Simulation summary

We ran HISS on the (11-20) surface of Na2TaVSe4 in P-6m2 (3.5 Å film) and found that its largest single-site spin moment (m_max) is 1.965 μB.

We ran DFT (r2SCAN) on Au on the W site in tetragonal O3W in P-421m, no. 113 (1-in-8 replacement) and found that its largest single-site spin moment (m_max) is 0.115 μB.

We ran GAM on a (11-20) slab of trigonal BaIrO6Sb in P312, no. 149 (10.6 Å thick film) and found that its largest single-site spin moment (m_max) is 0.680 μB.

When trigonal FeO8RbS2 in P-3, no. 147 is calculated with r2SCAN+rVV10 (remark: not the ground state), the largest single-site spin moment (m_max) is 4.123 μB.

When 6H-BaFeO3 in P63/mmc is calculated with hybrid DFT (HSE06), the largest single-site spin moment (m_max) is 4.076 μB.

When rhombohedral Cr2ILiO6 in R3, no. 146 is calculated with vdW-DF-cx, the largest single-site spin moment (m_max) is 2.682 μB.

We ran DFT (r2SCAN) on cubic CmPd3 in Pm-3m, no. 221 and found that its largest single-site spin moment (m_max) is 6.761 μB.

We ran MGGAC on orthorhombic EuI2 in Pbca, no. 61 and found that its largest single-site spin moment (m_max) is 6.659 μB.

We ran r2SCAN+rVV10 on VMn2Se3 in Pm and found that its largest single-site spin moment (m_max) is 3.868 μB.

We ran DFT (r2SCAN) on orthorhombic Cr2O4Ti in Fddd, no. 70 and found that its largest single-site spin moment (m_max) is 3.093 μB.

When CoPO4 in Pnma is calculated with DFT (r2SCAN) (remark: not the ground state), the largest single-site spin moment (m_max) is 3.027 μB. In the lab, it shows an ordered moment of 3.1 μB (for Co, neutron powder diffraction).

We ran DFT (r2SCAN) on a thin film exposing the (10-10) face of AgCl6Tl2V (around 12 Å in thickness, indices relative to the ordered structure's axes, outermost Cl exchanged for F) and found that its largest single-site spin moment (m_max) is 1.555 μB.

When Sr2Mn2OSe2F2 in I4/mmm is calculated with DFT (PBEsol), the largest single-site spin moment (m_max) is 3.805 μB.

We ran DFT (r2SCAN) on a (0 0 1) slab of orthorhombic In2O5V in Cmcm, no. 63 (15.4 Å thick film) and found that its largest single-site spin moment (m_max) is 0.872 μB.

We ran HSE03 on monoclinic S2Se2SnV in Pm, no. 6 and found that its largest single-site spin moment (m_max) is 1.595 μB.

We ran hybrid DFT (HSE06) on a (1 0 1) slab of tetragonal EuFSbZn in P4/nmm, no. 129 (7.7 Å thick film) and found that its largest single-site spin moment (m_max) is 6.876 μB.